Simulation summary

Bi3S3O2 (I4/mmm); rev-vdW-DF2; V/N 20.8 Å³/atom; vs experimental value: volume = 20.31 Å³/atom (diffraction)